Simulation summary

Crystal	Symmetry	Case	Method	Volume per atom [Å³ per atom]	measured
Sn₃ZnMn₂Sr₂	I4mm	-	SevenNet-0 (machine-learned potential)	27	-
ordered W₀.₅Mo₀.₅N	P3m1	-	SevenNet-0 (machine-learned potential)	12	-
Si3GeSn2	Cm	-	MACE-MPA-0 (machine-learned potential)	25	-
Ti₂Ta₂VZrC₆	P3m1	under biaxial strain of -2% in the (0001) plane	DFT (PBEsol)	10	-
AgCl	F4̄3m	-	PET-OMat-S (machine-learned potential)	28	AgCl (Fm-3m): volume = 21.33 Å³/atom (diffraction)
InMn2AlSn2	P4mm	no spin	DFT-LDA	17	-
Pt₂Fe₉Ge	Cmmm	under uniaxial strain of -0.5% in the [100] direction	PET-OMat-S (machine-learned potential)	13	-
ordered InTe₀.₅S₀.₅	Fmmm	under biaxial strain of -0.5% in the (001) plane	r2SCAN meta-GGA	30	-
rock-salt InN	Fm3̄m	-	LAK	13	InN (P63mc): volume = 15.39 Å³/atom (diffraction)
simple cubic As	-	-	r2SCAN+D3(BJ)	19	As (R-3m): volume = 21.33 Å³/atom (78 K, diffraction)
Ti₂HfN₃	C2/m	under biaxial strain of +3% in the (001) plane	DFT (PBE)	11	-
TiSrO₃	P6₃/mmc	-	PET-MAD-S 1.6 (machine-learned potential)	12	TiSrO3 (Pm-3m): volume = 11.85 Å³/atom (diffraction)
BC8 Si	-	external pressure of 4.5 GPa	WC	17	Si (Ia-3) at ambient pressure: volume = 18.26 Å³/atom (diffraction)
Ti₂SrBaO₆	Amm2	under uniaxial strain of -4.5% in the [001] direction	DFT (PBEsol)	12	-
MoVS₅	I4mm	-	DFT (PBE)	30	-
VInP₂Br₂	P6̄m2	under biaxial strain of +0.5% in the (0001) plane	DFT-LDA	22	-
PbCsClBr₂	P4/mmm	external pressure of 1 GPa	DFT (PBE)	39	-
Al4P3As	R3m	-	DFT (PBEsol)	21	-
ordered Mg₀.₁₂₅Zn₀.₈₇₅O	Pm	under uniaxial strain of +1.6% in the [010] direction	rigid-ion Morse (force field)	12	-
CdI₂	R3̄m	-	PBE+D3(BJ)	36	CdI2 (P3m1): volume = 35.47 Å³/atom (diffraction)
HfSn₂GeSi₂N₈	Cm	under uniaxial strain of -0.8% in the [001] direction	DFT (PBEsol)	11	-
wurtzite MgO	P6₃mc	under biaxial strain of -2% in the (101̄0) plane	rigid-ion Morse (force field)	12	unstrained MgO (Fm-3m): volume = 9.33 Å³/atom (298 K, diffraction)
Pb₃Ba	R3̄m	under uniaxial strain of -1% in the [0001] direction	DFT-LDA	31	-
In₂LaN₃	P3̄m1	-	DFT (PBEsol)	14	-